Calculated properties

r²SCAN run on Zr2Pd in C2/m finished: mean atomic volume = 20.0 Å^3/atom [experimental value: Zr2Pd (I4/mmm): volume 19.87 Å³/atom (diffraction)]
SevenNet-l3i5 (machine-learned potential) run on hexagonal TiB2 finished: mean atomic volume = 8.6 Å^3/atom [experimental value: volume 8.59 Å³/atom (diffraction)]
r²SCAN+SOC run on TiMoN in Imma finished: mean atomic volume = 12.0 Å^3/atom
SevenNet-0 (machine-learned potential) run on LaSc3S4 in Pm-3m finished: mean atomic volume = 20.1 Å^3/atom
PBEsol run on In6AlAs7 in I-4m2 finished: mean atomic volume = 27.4 Å^3/atom
LDA run on K3InI4 in I4/mmm, uniaxial strain ε = +1% along [100] finished: mean atomic volume = 39.7 Å^3/atom
GFN1-xTB (tight binding) run on GaAl4P5 in I-4 finished: mean atomic volume = 21.6 Å^3/atom
r²SCAN+D3(BJ) run on Y2Na2S2TeSe in Amm2 finished: mean atomic volume = 24.7 Å^3/atom
HSE06 run on Ba3CaBe2N4 in Amm2 finished: mean atomic volume = 19.0 Å^3/atom
r²SCAN run on InGa2BSb3P in Cm finished: mean atomic volume = 25.3 Å^3/atom
PBEsol run on In2Ga3P4Sb in R3m finished: mean atomic volume = 23.9 Å^3/atom
rigid-ion Morse (force field) run on ZnO in P42/mnm finished: mean atomic volume = 12.1 Å^3/atom [experimental value: ZnO (P63mc): volume 11.90 Å³/atom (293 K, diffraction)]
r²SCAN run on V2Co3 in Immm, at a pressure of 12 GPa finished: mean atomic volume = 10.7 Å^3/atom
HSE06+D3(BJ) run on Ba2CuZn in R3m finished: mean atomic volume = 35.4 Å^3/atom
LDA run on CaZnGe in Cmcm finished: mean atomic volume = 20.2 Å^3/atom
rVV10 run on GaAlS2Se in Cm, +1% biaxial strain in the (100) plane finished: mean atomic volume = 23.7 Å^3/atom
MS-B86bl run on Ga4AsN3 in P-43m finished: mean atomic volume = 14.1 Å^3/atom
HSE06 run on Ni3PtN in Pm-3m finished: mean atomic volume = 10.6 Å^3/atom
r²SCAN run on MgZn5O6 in P-3m1, at 12 GPa finished: mean atomic volume = 9.1 Å^3/atom
rVV10 run on Zr4InGeN2 in P-6m2 finished: mean atomic volume = 17.1 Å^3/atom
HSE06 run on MgB2SeS3 in Cm finished: mean atomic volume = 18.3 Å^3/atom
GFN1-xTB (tight binding) run on B3N2P in I-4m2, uniaxial strain ε = +3% along [100] finished: mean atomic volume = 8.0 Å^3/atom
PET-OMAD-S (machine-learned potential) run on Ga4NPAs2 in P-4m2 finished: mean atomic volume = 18.7 Å^3/atom
PET-MAD-S 1.6 (machine-learned potential) run on PbHg2ZnSe4 in Pm finished: mean atomic volume = 28.7 Å^3/atom